formula	space group	measured	method	bandgap calculated with spin–orbit coupling (SOC) [eV]
InPtMg3	No. 59	-	r2SCAN meta-GGA	0.00
TiCuTe2	No. 11	-	r2SCAN meta-GGA	0.00
PtTe2	P-3m1	PtTe2 (layered 1T, P-3m1): band gap = 0.5 eV (monolayer, scanning tunneling spectroscopy)	HSE06 hybrid DFT	0.00
ZnCu2Pt	No. 59	-	r2SCAN meta-GGA	0.00
Pt2AgS4	No. 227	-	r2SCAN meta-GGA	0.00
Al3WHf2	No. 166	-	r2SCAN meta-GGA	0.00
SrGaCmO4	I4mm	-	r2SCAN meta-GGA	3.36
Pd2BiTe3	No. 164	-	r2SCAN+rVV10	0.00
W3Ir5	Cmmm	-	r2SCAN meta-GGA	0.00
Ti8IrPd3	P4/mmm	-	r2SCAN meta-GGA	0.00
Pt3FeCe2Si4	No. 115	-	r2SCAN meta-GGA	0.00
Zr2Pd3Au	P4mm	-	r2SCAN meta-GGA	0.00
PtRuNi6	No. 123	-	r2SCAN meta-GGA	0.00
La12InSn3	P4/mmm	-	r2SCAN meta-GGA	0.00
SnTi2S4	No. 12	-	HSE06 hybrid DFT	0.00
CeCu6O8I	Fm-3m	-	r2SCAN meta-GGA	0.00